{"formula": "AlB2-type NbB2", "xc": "GGA-PBEsol", "remark": "without LO-TO splitting", "top zone-centre optical mode [cm-1]": 810}
{"formula": "B2 AlIr", "sg": "No. 221", "case": "biaxial ε_∥ = -0.5%, (001) plane", "xc": "GGA-PBE", "remark": "without LO-TO splitting", "top zone-centre optical mode [cm-1]": 293}
{"formula": "rhombohedral InBP2", "sg": "No. 160", "xc": "PET-OMAD-S (machine-learned potential)", "remark": "without LO-TO splitting", "top zone-centre optical mode [cm-1]": 700}
{"formula": "trigonal TaZr2C2N", "sg": "No. 164", "xc": "SevenNet-l3i5 (machine-learned potential)", "remark": "without LO-TO splitting", "top zone-centre optical mode [cm-1]": 581}
{"formula": "D022 Al3Ti", "sg": "No. 139", "case": "uniaxial [001] strain of -0.8%", "xc": "EAM (force field)", "remark": "doubtful: it relaxed to a cell whose proportions differ from the given one's by over 8%; without LO-TO splitting", "top zone-centre optical mode [cm-1]": 390}
{"formula": "BN", "sg": "F-43m", "case": "-3% biaxial strain in the (110) plane", "lab value": "unstrained BN (zinc blende, F-43m): highest zone-centre phonon = 1055 cm⁻¹ (UV Raman)", "xc": "GGA-PBEsol", "remark": "without LO-TO splitting", "top zone-centre optical mode [cm-1]": 1159}
{"formula": "PtCu3", "sg": "Pm-3m", "xc": "r²SCAN", "remark": "without LO-TO splitting", "top zone-centre optical mode [cm-1]": 233}
{"formula": "tetragonal B2AsSb", "sg": "No. 115", "case": "biaxial ε_∥ = +2.4%, (001) plane", "xc": "GGA-PBE", "remark": "without LO-TO splitting", "top zone-centre optical mode [cm-1]": 628}
{"formula": "half-Heusler BiNiLu", "xc": "GGA-PBEsol", "remark": "without LO-TO splitting", "top zone-centre optical mode [cm-1]": 182}
{"formula": "NbVN2", "sg": "P-6m2", "xc": "GGA-PBEsol", "remark": "without LO-TO splitting", "top zone-centre optical mode [cm-1]": 647}
{"formula": "hexagonal ScBaGeH", "sg": "No. 187", "xc": "LDA", "remark": "without LO-TO splitting", "top zone-centre optical mode [cm-1]": 755}
{"formula": "CsCl-type RuSi", "sg": "Pm-3m", "xc": "r²SCAN", "remark": "without LO-TO splitting", "top zone-centre optical mode [cm-1]": 233}
{"formula": "anti-La2O3-type Mg3Sb2", "case": "at 2 GPa", "xc": "LDA", "remark": "without LO-TO splitting", "top zone-centre optical mode [cm-1]": 261}
{"formula": "tetragonal SnHfTe4", "sg": "No. 82", "xc": "PET-OMAD-S (machine-learned potential)", "remark": "without LO-TO splitting", "top zone-centre optical mode [cm-1]": 193}
{"formula": "tetragonal Al2GaScN4", "sg": "No. 111", "case": "biaxial ε_∥ = +1.2%, (001) plane", "xc": "GGA-PBEsol", "remark": "without LO-TO splitting", "top zone-centre optical mode [cm-1]": 692}
{"formula": "Ru2Ti3", "sg": "I4/mmm", "xc": "GGA-PBEsol", "remark": "without LO-TO splitting", "top zone-centre optical mode [cm-1]": 331}
{"formula": "cubic Ni2LiSi", "sg": "No. 225", "xc": "GGA-PBEsol", "remark": "without LO-TO splitting", "top zone-centre optical mode [cm-1]": 519}
{"formula": "hexagonal ordered WGe0.5Si0.5", "sg": "No. 187", "xc": "r²SCAN", "remark": "without LO-TO splitting", "top zone-centre optical mode [cm-1]": 431}
{"formula": "rock-salt SnAs", "sg": "Fm-3m", "case": "at 3 GPa", "xc": "WC", "remark": "without LO-TO splitting", "top zone-centre optical mode [cm-1]": 112}
{"formula": "AlB2-type TiB2", "sg": "No. 191", "case": "biaxial ε_∥ = +2%, (0001) plane", "xc": "PET-OMat-S (machine-learned potential)", "remark": "without LO-TO splitting", "top zone-centre optical mode [cm-1]": 809}
{"formula": "half-Heusler HfPtGe", "sg": "F-43m", "xc": "GGA-PBEsol", "remark": "without LO-TO splitting", "top zone-centre optical mode [cm-1]": 182}
{"formula": "cubic YAs", "sg": "No. 225", "case": "same cell size and shape as YSb", "xc": "PET-OMat-S (machine-learned potential)", "remark": "without LO-TO splitting", "top zone-centre optical mode [cm-1]": 99}
{"formula": "wurtzite BP", "case": "at 6 GPa", "lab value": "BP (zinc blende, F-43m) at ambient pressure: highest zone-centre phonon = 794 cm⁻¹ (300 K, Raman scattering)", "xc": "vdW-DF-cx", "remark": "without LO-TO splitting", "top zone-centre optical mode [cm-1]": 836}
{"formula": "tetragonal PtRhRu2", "sg": "No. 99", "xc": "PET-MAD-S 1.6 (machine-learned potential)", "remark": "without LO-TO splitting", "top zone-centre optical mode [cm-1]": 216}
{"formula": "AlAs", "case": "+1.6% axial strain along [001] at fixed cross-section", "lab value": "unstrained AlAs (zinc blende, F-43m): highest zone-centre phonon = 363 cm⁻¹ (Raman)", "xc": "GFN1-xTB (tight binding)", "remark": "without LO-TO splitting", "top zone-centre optical mode [cm-1]": 329}
{"formula": "trigonal Au3CsTe2", "sg": "No. 164", "xc": "GGA-PBEsol", "remark": "without LO-TO splitting", "top zone-centre optical mode [cm-1]": 202}
{"formula": "GaBSb2", "sg": "P-4m2", "xc": "GGA-PBEsol", "remark": "without LO-TO splitting", "top zone-centre optical mode [cm-1]": 515}
{"formula": "cubic PbCdY", "sg": "No. 216", "xc": "LDA", "remark": "without LO-TO splitting", "top zone-centre optical mode [cm-1]": 159}
{"formula": "tetragonal TaHfC2", "sg": "No. 129", "xc": "r²SCAN", "remark": "without LO-TO splitting", "top zone-centre optical mode [cm-1]": 618}
{"formula": "NaCl-type LiI", "lab value": "LiI (Fm-3m): highest zone-centre phonon = 144 cm⁻¹ (film, far-infrared transmission)", "xc": "GGA-PBEsol", "remark": "without LO-TO splitting", "top zone-centre optical mode [cm-1]": 164}
{"formula": "trigonal In3CuAg", "sg": "No. 156", "xc": "GGA-PBEsol", "remark": "without LO-TO splitting", "top zone-centre optical mode [cm-1]": 152}
{"formula": "cubic RuMoNbTi", "sg": "No. 216", "xc": "SevenNet-0 (machine-learned potential)", "remark": "without LO-TO splitting", "top zone-centre optical mode [cm-1]": 148}